Calculations on L12 CrPt3 [Pm-3m] with HSE06 yield a net moment of 0.66 μB per atom. As measured, CrPt3 (Pm-3m) has a net moment of 0.63 μB/atom (from the magnetisation, on an annealed alloy).

With HSE06, we obtain for a (110) slab of FrRbMnF6 [F-43m] (12.5 Å film) a net moment of 0.33 μB per atom.